Computed values

Formula & Space group & Case & Functional & Remark & Result & experimental value \\
\hline
Ca16N8BrF7 & P-1, No. 2 & - & Slack's formula on r²SCAN's elastic constants & - & lattice thermal conductivity at 300 K from the Slack model 4.0 W/m·K & - \\
ferroelectric orthorhombic ZrO2 & - & (210) surface plane & r2SCAN & - & χ (semilocal DFT) 2.40 eV; VBM depth below vacuum (semi-local functional) 6.79 eV & ZrO2 (phase not stated): electron affinity = 2.4 eV \\
CsLa2I7 & Cmmm, No. 65 & - & r²SCAN+rVV10 & - & modulus of rigidity (G) 7 GPa; E-modulus 18 GPa & - \\
V3SiC & Cmcm, No. 63 & (131) surface plane & r²SCAN+rVV10 & - & surface energy σ 2.81 J/m^2 & - \\
CaRuSi2 & P2_1/m, No. 11 & (001) surface plane & the study of adsorption in HSE06+D4 (starting from r²SCAN's structures) & - & energy of adsorption of hydrogen from D4-corrected HSE06 -0.14 eV; energy of adsorption of nitrogen from D4-corrected HSE06 -0.88 eV; ΔE_H* − ΔE_N* at the HSE06-D4 level 0.733 eV & - \\
Zr7Pd3 & P4/mmm, No. 123 & (001) surface plane & r2SCAN & - & surface energy σ 1.68 J/m^2 & - \\
Sc3ZnN & Pm-3m, No. 221 & (310) surface plane & r2SCAN & - & surface energy σ 1.77 J/m^2 & - \\
Zn2InGaO5 & P6_3/mmc, No. 194 & (11-20) surface plane & r2SCAN & - & surface energy σ 1.23 J/m^2 & - \\
Sb(BF4)F4 & P2_1/c, No. 14 & - & r²SCAN+rVV10 & - & B0 13 GPa & - \\
CuInSnS4 & I-4, No. 82 & - & r2SCAN & - & net magnetization 0.00 μB/atom & - \\
Lu4Hf3O12 & P-1, No. 2 & - & r²SCAN+rVV10 & - & B0 190 GPa & - \\
Ni7RhGe8 & P-1 & - & r2SCAN & - & net magnetization 0.00 μB/atom & - \\
Th3Cu4P4O2 & I4/mmm, No. 139 & (001) surface plane & r2SCAN & - & surface energy σ 1.16 J/m^2 & - \\
TiNb & Cmmm & - & r2SCAN & - & volume 17.7 Å³ per atom & - \\
Li2InAlTe4 & C2, No. 5 & - & r²SCAN+rVV10 & - & hydrogenic donor binding energy 71.8 meV; effective donor Bohr radius aD 12.1 Å; static relative permittivity εr screening a point charge 8.4 & - \\
LiCo8Ni23 & P4/mmm, No. 123 & - & r2SCAN & - & calculated band gap 0.00 eV & - \\
CaNi4B & P6/mmm & (11-23) surface, no spin & PBEsol & - & surface energy σ 2.10 J/m^2 & - \\
BeIn2SiN4 & I-42m & (112) surface & r2SCAN & may be polar & surface energy σ 1.84 J/m^2 & - \\
α-Nb2C & Pnma, No. 62 & interstitial boron (B_i) & r2SCAN & - & binding energy Eb of one inserted B atom 0.50 eV; volume change on inserting one B atom 5.8 Å3; net spin moment change of the simulation cell after inserting one boron atom 0.00 μ_B & - \\
TiTa2C2 & C2/c & (131) surface & r2SCAN & - & work function φ 3.94 eV & - \\
Sr4MgFe3O12 & Im-3m, No. 229 & neutral vacant oxygen site (VO) & r2SCAN & - & vacancy-induced Δμ_tot 0.78 μ_B & - \\
NeV8N8 & P-6m2, No. 187 & ISPIN = 1 & r2SCAN & - & formation energy -0.72 eV/atom & - \\
C6O3N6 & P63/m & - & r²SCAN+rVV10 & - & B0 13 GPa & - \\
Sc2TiN3 & P-3m1 & - & r2SCAN & - & net magnetization 0.00 μB/atom & - \\
Ru2P & Pnma, No. 62 & - & r2SCAN & - & volume 13.1 Å³ per atom & volume = 13.09 Å³/atom (diffraction) \\
wurtzite AlN & P63mc & - & r²SCANh & - & net magnetization 0.00 μB/atom & - \\
ScSe3 & Cmcm, No. 63 & - & r²SCAN+D4 & - & formation energy -1.15 eV/atom & - \\
NiZr2S4 & Cm, No. 8 & - & r2SCAN & - & modulus of rigidity (G) 45 GPa; E-modulus 113 GPa & - \\
Zr2Se3 & C2/m, No. 12 & (001) surface plane & r2SCAN & - & work function φ 3.35 eV & - \\
BaZnB2O5 & C2, No. 5 & - & DD-RSH-CAM with spin-orbit coupling & - & calculated band gap 7.82 eV & - \\
high-temperature BaSiO3 & - & (001) surface plane & DD-RSH-CAM, as a correction to r²SCAN & - & DD-RSH-CAM ionization potential 7.76 eV; E_vac − E_CBM (DD-RSH-CAM) -0.85 eV & - \\
ZnNi9O10 & P-1 & (120) surface & r²SCAN+U & - & surface energy σ 1.10 J/m^2 & - \\